* BaPd(SeO3)2 (space group C2/c): HSE06 computed band-gap energy 3.41 eV [expt.: band gap = 2.15 eV (powder, diffuse reflectance absorption edge)]
* Sc2Cu3Ag (space group P4mm): r2SCAN computed band-gap energy 0.00 eV
* Sr3Se2I2 (space group C2/m): HSE06 computed band-gap energy 3.62 eV
* CaMn(SO4)2 (space group C2/m): GW (G₀W₀@r2SCAN) computed band-gap energy 7.44 eV